r2SCAN+U predicts that iron(III) titanate [Cmc21] has a theoretical minimum direct energy gap of 2.86 eV. As measured, Fe2TiO5 (alloy, Cmcm) has a smallest direct gap of 2.16 eV (diffuse reflectance). DFT (r2SCAN) predicts that BeBP3 [I41md] has a rigidity modulus of 103 GPa and a tensile modulus of 241 GPa.